Calculated properties

Calculations on BaCuO2 (barium cuprate) (Pmma, No. 51) with MACE-MPA-0 (machine-learned potential) yield a Debye temperature (elastic) of 303.4 K. Calculations on CoSrOS (Pmmm, No. 47) with PBE yield a lattice constant a of 3.879 Å, a unit-cell edge length b of 4.172 Å, a lattice parameter c of 4.556 Å, a crystallographic density Dx of 4.383 g/cm³, a mean NN distance of 2.251 Å and a smallest first-neighbour distance of sulfur of 2.278 Å. With PET-OMAD-S (machine-learned potential), we obtain for Hf3MoTi2N6 (C2/m) (remark: without LO-TO splitting) a top zone-centre optical mode of 617 1/cm. With RPBE, we obtain for a sheet of BiSbSeTe2 (remark: doubtful) an ionization potential (IP) of 5.20 eV. With SevenNet-l3i5 (machine-learned potential), we obtain for ordered Ti0.5Zr0.5SiO4 (I-4m2, No. 119) a formation energy of -2.92 eV/atom. With PBEsol, we obtain for alpha-NaH2N (Fddd) (+3% uniaxial strain along [001]) a CBM effective mass of 0.43 m₀. Calculations on Pd4ZrSrSi4 (P4mm, No. 99) with MACE-MPA-0 (machine-learned potential) (remark: without LO-TO splitting) yield a top zone-centre optical mode of 357 1/cm. With PBEsol, we obtain for CoNi2Pd (I-4m2) a crystallographic density Dx of 10.18 g/cm³, a mean NN distance of 2.528 Å, a lattice constant a of 3.576 Å, a lattice parameter c of 7.213 Å and a ⟨d⟩ from the Pd site to its 12 NNs of 2.536 Å. Calculations on Sn3N4 (tritin tetranitride) (P31c, No. 159) with SevenNet-l3i5 (machine-learned potential) yield a formation energy of 0.27 eV/atom. With PBE, we obtain for Ti2HfCN2 (P3m1) (-1.5% biaxial strain in the (11-20) plane) a volume of 10.3 Å^3/atom. Calculations on cubic Laves phase Al2Lu with PBE yield a near-Fermi-level density of states (DOS, window half-width ≈ 0.2 eV) of 0.590 states/eV per atom. With LDA, we obtain for W2S3Te (P-3m1) (P3m1 order with 5% unlike pairs) a volume of 18.8 Å^3/atom. Calculations on a sheet of CaAl2S4 with HSE06@PBE yield a calculated bandgap of 2.86 eV. Calculations on anatase-type tin(IV) oxide with rigid-ion Morse (force field) yield a structural energy difference relative to the Pa-3 form of -32.06 meV atom⁻¹. Calculations on W2C (tungsten hemicarbide) (P-31m, No. 162) (+3% biaxial strain in (0001), no Poisson relaxation) with PBE yield a near-Fermi-level density of states (DOS, window half-width ≈ 0.2 eV) of 0.639 states/eV per atom, a total energy per atom referenced to zero strain of 47.61 meV atom⁻¹ and a mean in-plane stress σ∥ (positive = tensile) of 19.08 GPa. With PBEsol, we obtain for V2Ti (Fd-3m, No. 227) a volume of 14.4 Å^3/atom. With MACE-MPA-0 (machine-learned potential), we obtain for a sheet of As4Se3S3 (+1% uniaxial strain along a shortest lattice vector) a total energy per atom referenced to zero strain of 0.101 meV atom⁻¹ and a 2D uniaxial stress σ (positive in tension) of 0.065 N/m. Calculations on TlAlPAs (P3m1) with TPSS yield a formation energy of -0.10 eV/atom. With PET-MAD-S 1.6 (machine-learned potential), we obtain for InGaSbBi (R3m, No. 160) (+3% biaxial strain parallel to (10-10)) a total energy per atom referenced to zero strain of 13.68 meV atom⁻¹ and a mean in-plane stress σ∥ (positive = tensile) of 2.117 GPa. With PW91, we obtain for Zn3O2Te (Imm2) (remark: doubtful: it includes the strain energy of another functional's geometry) a formation energy of -0.97 eV/atom. With PBEsol, we obtain for ordered Ga0.5Al1.5BN3 (P31m, No. 157) a crystallographic density Dx of 3.973 g/cm³, a mean NN distance of 1.705 Å, a lattice constant a of 5.094 Å, a lattice parameter c of 4.766 Å and a d_avg (N site to first-shell neighbours) of 1.713 Å. Calculations on Hf2BiNaO6 (R3, No. 146) (using the NaBiTi2O6 cell parameters) with HSE06 yield a calculated minimum direct energy gap of 3.833 eV. Calculations on NbTa2N3 (P-6, No. 174) (-0.5% biaxial strain parallel to (10-10)) with PBEsol yield a volume of 11.2 Å^3/atom. With PBEsol, we obtain for VNb2TaO10 (Pm, No. 6) (under an applied pressure of 4 GPa) a lattice constant a of 3.886 Å, a unit-cell edge length b of 3.746 Å, a lattice parameter c of 12.58 Å, a crystallographic density Dx of 5.241 g/cm³, a mean NN distance of 1.824 Å and a smallest first-neighbour distance of oxygen of 1.605 Å. With PET-OMat-S (machine-learned potential), we obtain for ordered CoNiGe0.5Si1.5 (Pm, No. 6) a volume of 12.3 Å^3/atom. Calculations on SnSi6C7 (R3m, No. 160) (+2% biaxial strain parallel to (0001)) with r2SCAN yield a lattice strain Δd/d0 of the (0001) planes of -0.401 %. Calculations on wurtzite zinc telluride (+1% biaxial strain in (0001), no Poisson relaxation) with PBE yield a calculated bandgap of 1.03 eV. When ZnTe (P63mc) is measured, the band gap is 2.3 eV (nanostructure, micro-photoluminescence of single nanowires at room temperature). With PBEsol, we obtain for C14 ScFe2 (P63/mmc) (+1% biaxial strain in the (0001) plane) a lattice strain Δd/d0 of the (0001) planes of -0.622 %. Calculations on WMoSi4 (P4/mmm) with optB86b-vdW yield a calculated bandgap of 0.00 eV. With MACE-MPA-0 (machine-learned potential), we obtain for NbTi3O8 (C222) a softest optical mode frequency at q = 0 (negative if unstable) of 67.11 1/cm. With SevenNet-l3i5 (machine-learned potential), we obtain for a free-standing 2D crystal of HfSeTe an average in-plane Young's modulus Y2D of 45.44 N/m. With r2SCAN, we obtain for ordered Zr0.25Ti0.75S2 (C222, No. 21) (-1% biaxial strain parallel to (001)) a volume of 20.8 Å^3/atom.